Simulation summary

AlSb (F-43m) (+1% biaxial strain in the (001) plane) was studied in PBE, where its volume equals 30.6 Å³/atom. When unstrained AlSb (F-43m) is measured, the volume is 28.86 Å³/atom (diffraction).
Cd1 Mn1 Se2 (R-3m, no. 166) (uniaxial strain ε = -1.5% along [0001]) was studied in PBE, where its volume equals 21.7 Å³/atom.